Compound; Symmetry; Case; measured; Functional; Result
In2Ga3AsSb4; R3m; (11-20) surface, 4.4 Å film; -; HSE06; calculated smallest direct gap 1.955 eV
Mn3Pt; Pm-3m; -; ordered moment = 3 μB (for Mn, give or take 0.3, at 77 K, by neutron diffraction, on a powder); PBEsol; "density of states within about 0.2 eV of the Fermi level 1.211 states/eV per atom; mean Fermi velocity 3.556 10⁵ m/s; spin polarisation near the Fermi level 15.87 %; largest spin moment on one atom 0.538 μB"